DFT results

Q: What does HSE06 give for dipotassium oxide [P-3m1, No. 164]?
A: The mean atomic volume is 31.0 Å3/atom.
Experiment gives K2O (Fm-3m) a volume of 22.22 Å³/atom (diffraction).

Q: What does PBEsol give for the (11-20) surface of Ir2InO6 [P-31m] (7.7 Å film) (remark: doubtful: the cells may differ in a second way, such as a distortion that only some of them made, so their differences needn't come from the stated change)?
A: The net magnetic moment μ is 0.00 μB/atom.

Q: What does r²SCAN give for the (0 0 1) chromium disilicide surface [Fddd, No. 70] (10.5 Å film)?
A: The surface energy σ is 1.58 J/m^2.

Task: estimate the r²SCAN50 result for Ga6PAs2Sb3 [Cm].
Answer: computed largest eigenvalue gap in the neighborhood of the Fermi level 3.067 eV and computed energy gap between occupied and unoccupied states 3.067 eV

Task: estimate the r²SCAN+SOC result for a neutral S vacancy (site 1 of 2) in Y8C3NS4 [R-3m] (32-atom cell).
Answer: density of states N(E) averaged over approximately E_F ± 0.4 eV 0.204 states/eV per atom

Task: estimate the PET-MAD-S 1.6 (machine-learned potential) result for Na4AgCl5 [R-3m].
Answer: E_form -1.82 eV atom⁻¹

Q: What does PBEsol give for a (100) film of Nb-Ni compound NbNi8 (about 11 Å thick ({110} on the underlying cubic axes), with Cu for the outermost Ni)?
A: The electron work function is 4.83 eV.

Task: estimate the HSE06 result for the (0 1 0) face of La-Au-In compound LaAuIn [Pnma, No. 62] (9.6 Å film).
Answer: electron affinity 3.51 eV